Computed values

Crystal	Symmetry	Case	Method	Remark	Result	observed
tetragonal ordered Hf0.5Zr0.5O2	#88	-	MACE-MPA-0+D3(BJ) (machine-learned potential)	-	heat of formation -3.66 eV/atom	-
orthorhombic NiFe7	#65	-	optB88-vdW	-	net magnetization 2.07 μB/atom	-
Hf5ZrN6	P-6m2	-2% biaxial strain in the (0001) plane	DFT (r2SCAN)	doubtful	strain energy 20.52 meV/atom	-
trigonal Al2GaBN4	#156	-	hybrid DFT (HSE06)	-	computed min. direct gap 4.641 eV	-
tetragonal CdPb2SeTe2	#107	+2% biaxial strain in the (001) plane	DFT (r2SCAN)	doubtful	D(E) averaged from about 0.2 eV below to about 0.2 eV above E_F 0.031 states/eV per atom	-
monoclinic ordered Cd0.2Zn0.8O	#8	-	DFT (PBEsol)	doubtful: the gap is so narrow that the bands may be inverted	effective mass of electrons 0.06 m0	-
tetragonal zinc orthosilicate	#122	+0.75% biaxial strain in the (001) plane	DFT (r2SCAN)	doubtful	harmonic mean of the directional hole effective masses 2.740 m0	-
cubic rubidium chloride	#221	+3% biaxial strain in the (111) plane	DFT (PBEsol)	-	volume 30.4 Å3/atom	unstrained RbCl (Fm-3m): volume 35.60 Å³/atom (diffraction)
hexagonal carborundum	#194	-	WC	doubtful: it includes the strain energy of another functional's geometry	relative energy E_rel (reference: R3m structure) 750.8 meV/atom	-
tetragonal Ti2SnSrO6	#123	-	DFT (PBE)	doubtful	harmonic mean of the directional hole effective masses 0.842 m0	-
SnSSe	-	freestanding sheet, -1% biaxial strain in its plane	DFT (PBEsol)	-	strain energy 2.303 meV/atom; average in-plane stress (tensile positive) -0.904 N/m	-
trigonal Al2Cr3Ti3C4	#164	-	SevenNet-l3i5 (machine-learned potential)	-	G_H 76.90 GPa; Hill Young's modulus E_H 202.7 GPa; elastic stiffness c11 305.0 GPa; elastic stiffness c12 139.5 GPa; elastic stiffness c13 128.2 GPa; elastic stiffness c33 269.4 GPa	-
orthorhombic Zn2MgO3	#44	-0.8% biaxial strain in the (001) plane	DFT (PBEsol)	-	lattice parameter a 3.210 Å; lattice parameter b 9.592 Å; unit-cell edge length c 4.584 Å; density ρ 4.778 g/cc; ⟨d_NN⟩ 1.965 Å; shortest Mg–neighbor distance in the first coordination shell 1.958 Å	-
rhombohedral SnAu4Sb	#146	at 8 GPa	LAK	-	computed band gap E_g 0.00 eV	-
tetragonal ordered Sn0.2Si0.8C	#119	-	PET-OMat-S (machine-learned potential)	-	G_H 151.1 GPa; Hill Young's modulus E_H 356.7 GPa; elastic stiffness c11 420.2 GPa; elastic stiffness c12 21.87 GPa; elastic stiffness c13 114.3 GPa; elastic stiffness c33 331.4 GPa	-
trigonal Pt2SnS6	#162	+2% biaxial strain in the (0001) plane	HSE06@PBE	-	computed band gap E_g 1.14 eV	-
rhombohedral Pb3Ba	#166	-1.5% biaxial strain in the (0001) plane	DFT (PBEsol)	-	volume 32.0 Å3/atom	-
rhombohedral TaLi2PO6	#148	-	DFT (PBE)	-	harmonic mean of the directional hole effective masses 3.518 m0; G_H 125.0 GPa; Hill Young's modulus E_H 305.4 GPa; elastic stiffness c11 340.1 GPa; elastic stiffness c12 55.90 GPa	-
Fe2B	I4/mcm	-	DFT (PBEsol)	-	net magnetization 1.09 μB/atom	saturation moment per atom 1.27 μB (0 K, absolute saturation)
Li2PbO2	P212121	-	DFT (r2SCAN)	-	heat of formation -1.61 eV/atom	-
monoclinic Sn4In2CuAg9	#8	+1% uniaxial strain along [100]	DFT (PBEsol)	-	volume 19.0 Å3/atom	-
monoclinic PtNbTe4	#10	-	r2SCAN+rVV10	-	volume 27.4 Å3/atom	-
orthorhombic PtTiSi4	#38	-	DFT (PBEsol)	-	heat of formation -0.33 eV/atom	-
wurtzite beryllium monoxide	#186	+3.38% shear strain between [0001] and [11-20]	hybrid DFT (HSE06)	-	computed band gap E_g 9.43 eV	unstrained BeO (P63mc): band gap 10.5 eV